{"compound": "cubic sodium tetraselenoantimonate", "system": "neutral missing Se atom, 32-atom cell", "method": "PBEsol", "displacement d_max of the most displaced host atom [Å]": 0.351}
{"compound": "SnPt3S6Se2", "space_group": "P3m1", "system": "Cl substituting for Se (site 2 of 2), 1 in 6", "method": "PBE+D3(BJ)", "length of lattice vector a [Å]": 3.644, "lattice constant c [Å]": 20.26, "⟨d⟩ from the doped site to its 3 NNs [Å]": 2.514, "lattice volume change on a per-atom basis [%]": 0.755}
{"compound": "Ni2GeSi", "space_group": "P21/m", "system": "(010) surface, 5.1 Å film", "method": "PBE", "N(E) within ~0.2 eV of EF [states/eV per atom]": 0.504}
{"compound": "MoSSe", "space_group": "P63mc", "method": "PET-MAD-S 1.6+D3(BJ) (machine-learned potential)", "V/N [Å3/atom]": 19.1}
{"compound": "SiGe", "space_group": "P-6m2", "system": "(0001) surface, 19.4 Å film, hydrogen-capped", "method": "PBE", "ionization potential [eV]": 4.26}
{"compound": "Ag5Pb2O6", "space_group": "P-31m", "method": "r2SCAN", "length of lattice vector a [Å]": 5.947, "lattice constant c [Å]": 6.468, "measured": "a = 5.932, c = 6.41 Å"}
{"compound": "AgCuSn", "system": "slab cut parallel to the (001) plane, about 13 Å thick, with In for the outermost Sn", "method": "PBEsol", "N(E) within ~0.2 eV of EF [states/eV per atom]": 0.439}
{"compound": "TiPt2S2Se4", "space_group": "#8", "system": "nanosheet, 1 layer", "method": "r²SCAN+D3(BJ)", "remark": "doubtful", "ionization potential [eV]": 5.77}
{"compound": "In6SbP3As2", "space_group": "#156", "method": "PET-OMAD-S+D3(BJ) (machine-learned potential)", "bulk modulus B0 [GPa]": 61}
{"compound": "ZrSnO4", "space_group": "Pmma", "method": "r2SCAN", "V/N [Å3/atom]": 20.6}
{"compound": "Sc2InN3", "space_group": "P-3m1", "method": "PBEsol", "V/N [Å3/atom]": 11.6}
{"compound": "IrCoGeSi", "space_group": "#4", "method": "PBE", "length of lattice vector a [Å]": 4.638, "unit-cell edge length b [Å]": 4.780, "lattice constant c [Å]": 4.794, "ρ_calc [g cm⁻³]": 11.00, "average nearest-neighbor distance [Å]": 2.345, "conventional unit cell angle β [deg]": 91.28}
{"compound": "TaSnS2", "space_group": "#194", "system": "neutral O at an interstitial site, 32-atom cell", "method": "PBEsol", "displacement d_max of the most displaced host atom [Å]": 0.320}
{"compound": "InAlNSb(11-20) slab", "space_group": "#160", "system": "5.8 Å film", "method": "LDA", "average nearest-neighbor distance [Å]": 2.092, "height difference between the highest and lowest nuclei in the film [Å]": 4.893, "closest atom–atom distance [Å]": 1.784}
{"compound": "InGa3Te4", "space_group": "#156", "method": "optB88-vdW", "N(E) within ~0.4 eV of EF [states/eV per atom]": 0.040}
{"compound": "LiCuZr4Sb6", "space_group": "#121", "method": "SCAN", "V/N [Å3/atom]": 22.1}
{"compound": "FeCoNi", "system": "(100) film, about 12 Å thick ({0001} on the underlying hexagonal axes), with Pt for the outermost Co", "method": "LDA", "average nearest-neighbor distance [Å]": 2.400, "distance between the outermost atomic planes [Å]": 10.28, "separation between a replacement atom and the closest atom in the rest of the thin film [Å]": 2.421}
{"compound": "Ag3PS4", "space_group": "Pmn21", "system": "(100) surface, 11.3 Å film", "method": "PBE", "calculated minimum vertical band gap [eV]": 1.808, "measured": "bulk Ag3PS4 (Pmn21): optical gap 2.43 eV (at room temperature, by diffuse reflectance)"}
{"compound": "hexagonal hafnium diboride(11-20) slab", "system": "4.7 Å film", "method": "PBEsol", "calculated E_gap [eV]": 0.00, "measured": "bulk HfB2 (P6/mmm): band gap 0 eV (a metal, no gap)"}
{"compound": "SrAl2Si2", "space_group": "P-3m1", "system": "(11-20) surface, 6.3 Å film", "method": "PBE", "surface energy per unit area [J m-2]": 0.83}
{"compound": "InAlTe3", "space_group": "R-3", "system": "(0001) surface, 19.5 Å film", "method": "PBEsol", "CBM depth below vacuum [eV]": 5.09}
{"compound": "ThCr2Si2-type BaRu2As2", "space_group": "#139", "method": "PET-OMat-S (machine-learned potential)", "formation energy from the elements [eV per atom]": -0.66}
{"compound": "NbWMo2Se8", "space_group": "#25", "system": "neutral missing Mo atom (site 1 of 2), 24-atom cell, from the pure elements", "method": "MACE-MPA-0 (machine-learned potential)", "remark": "doubtful: it includes the strain energy of another functional's geometry", "formation enthalpy [eV]": 3.85}
{"compound": "Ta3Pb", "space_group": "#223", "system": "Zr substitutional on Ta, 1 in 24", "method": "r2SCAN", "substitutional energy [eV]": -0.22}
{"compound": "In2GaP3", "space_group": "I-4m2", "system": "(100) surface, 8.1 Å film", "method": "LDA", "CBM depth below vacuum [eV]": 4.29}
{"compound": "InGaN2(10-10) slab", "space_group": "#166", "system": "3.7 Å film", "method": "PBE", "average nearest-neighbor distance [Å]": 2.043, "height difference between the highest and lowest nuclei in the film [Å]": 3.755, "closest atom–atom distance [Å]": 1.936}
{"compound": "Ba2SnTiO6", "space_group": "#38", "system": "As substitutional on O (next to 1 Ti), 1 in 18", "method": "PBEsol", "total magnetization of the cell [μ_B]": 1, "maximum local spin moment [μ_B]": 0.315}
{"compound": "barium disulfide (BaS2)", "space_group": "#15", "method": "PBE", "V/N [Å3/atom]": 29.9, "measured": "volume 29.04 Å³/atom (diffraction)"}
{"compound": "Ga2TeSe", "space_group": "#156", "method": "PET-OMat-S+D3(BJ) (machine-learned potential)", "elastic tensor component C44 [GPa]": 10.31, "Poisson's ratio (Voigt–Reuss–Hill average)": 0.248}
{"compound": "1T-VTe2", "space_group": "P-3m1", "method": "r²SCAN+D3(BJ)", "magnetic moment [μB per atom]": 0.43}
{"compound": "SnGeO4", "space_group": "#14", "method": "PBE+D3(BJ)", "calculated minimum vertical band gap [eV]": 1.041}
{"compound": "LaNiAlSb(100) slab", "space_group": "#31", "system": "8.5 Å film", "method": "PBE", "remark": "doubtful", "work function [eV]": 3.80}